LDA gives monoclinic Ga1 In1 O3 (Cm) a volume per atom of 11.8 Å³/atom. In experiments on Ga1 In1 O3 (P63/mmc), the volume is 11.42 Å³/atom (diffraction).

PBEsol predicts that monoclinic Mg4 Pb4 S7 Se1 (Cm) ((100) biaxial strain, ε = +1%) has an a of 16.38 Å, a b of 8.727 Å, a unit cell dimension c of 6.071 Å, a density ρ of 4.704 g/cm^3, an average nearest-neighbour interatomic distance of 2.565 Å and a minimum distance from Mg to its nearest neighbors of 2.442 Å.

PBE predicts that WMoCo3Ru3 (P-6m2) has an a of 5.346 Å, a unit cell dimension c of 4.217 Å, a density ρ of 12.09 g/cm^3, an average nearest-neighbour interatomic distance of 2.600 Å, a minimum distance from Mo to its nearest neighbors of 2.601 Å and a maximum first-shell bond length around molybdenum of 2.674 Å.

PBEsol gives monoclinic As1 Nb5 P5 Ta1 (Cm) (+2.25% (010) biaxial strain, out-of-plane dimension fixed) an average nearest-neighbour interatomic distance of 2.558 Å, a minimum distance from Nb to its nearest neighbors of 2.544 Å and a maximum first-shell bond length around niobium of 2.638 Å.

PET-OMat-S (machine-learned potential) predicts that rhombohedral Ag1 Br1 Cl1 Na1 (R3m) ((0001) biaxial strain, ε = -0.75%) has a volume per atom of 24.3 Å³/atom.

PBE predicts that rhombohedral Li1 S2 Y1 (R-3m) (using the LiScS2 cell parameters) has a computed minimum direct energy gap of 2.594 eV.

PBEsol predicts that ScBi2FeO6 (R3) (+2.25% biaxial strain in the (0001) plane, other dimensions held) (remark: not the ground state) has a largest atomic spin magnetic moment of 3.690 μ_B and an avg. in-plane stress (+ = tension) of 6.530 GPa.

PBEsol predicts that Ba2LaTaO6 (R-3) has a density ρ of 7.232 g/cm^3, an average nearest-neighbour interatomic distance of 2.172 Å, an a of 6.120 Å, a unit cell dimension c of 14.66 Å and an average of the 6 shortest interatomic distances from the La site of 2.368 Å.

vdW-DF2 gives hexagonal nickel dioxide (P63/mmc) a formation energy from the elements of -0.91 eV/atom.

rev-vdW-DF2 gives monoclinic ordered Sc0.125In0.875N (C2/m) (-2% [001] uniaxial strain) (remark: doubtful: the gap is so narrow that the bands may be crossed or inverted) a computed Eg of 0.10 eV.

PBE gives trigonal Al1 B2 P2 Sb1 (P3m1) an electron band mass of 0.37 m0.

PBE+D3(BJ) gives hexagonal Re1 S4 W1 (P-6m2) (using the TaWS4 cell parameters) a computed Eg of 0.00 eV.

PBE+D3(BJ) gives orthorhombic antimony sulfobromide (Pnma) a volume per atom of 26.1 Å³/atom. When it is measured, the volume is 26.75 Å³/atom (diffraction).

PBE+D3(BJ) gives monoclinic Au1 Cl4 In1 (C2/m) an average of the 6 shortest interatomic distances from the Au site of 2.790 Å.

PBE gives an ultrathin sheet of thallium iodide (+0.5% equibiaxial in-plane strain) (remark: without LO-TO splitting) a highest phonon wavenumber at q = 0 (without LO–TO splitting) of 83 cm⁻¹.

HSE06@PBE predicts that trigonal S1 Se2 Zn3 (P3m1) has a computed minimum direct energy gap of 2.507 eV.

PBEsol gives monoclinic Ba3 P4 Pb3 S16 (C2/m) a computed minimum direct energy gap of 1.703 eV.

HSE06@PBE predicts that trigonal ordered Ga0.5Al0.5N (P3m1) ((0001) biaxial strain, ε = +3.6%) has a computed Eg of 3.18 eV.

r2SCAN+rVV10 gives CdCl2-type NiCl2 (R-3m) (+1% biaxial strain in the (0001) plane) a relative change in the (0001) interplanar spacing of -0.640 %.

PBE gives hexagonal Ti2 Zr1 (P6/mmm) a density of electronic states g(E) within roughly 0.2 eV on either side of the Fermi level of 1.103 states/eV per atom and a mean magnitude of the group velocity on the Fermi surface of 2.422 10⁵ m/s.

LDA gives monoclinic Ir1 Ni2 Pt1 Si4 (Pm) (remark: doubtful: it includes the strain energy of another functional's geometry) a formation energy from the elements of -0.65 eV/atom.

PBE gives monoclinic Co1 Fe3 Ni8 (P2/m) ((010) biaxial strain, ε = -1.5%) a computed Eg of 0.00 eV.

PBE gives trigonal As2 Ga3 P1 (P3m1) a lowest Γ-point phonon frequency excluding acoustic modes (imaginary reported as negative) of 56.32 cm⁻¹.

PBEsol gives monoclinic O4 Ti1 V1 (Pc) ((010) biaxial strain, ε = +3%) a volume per atom of 10.3 Å³/atom.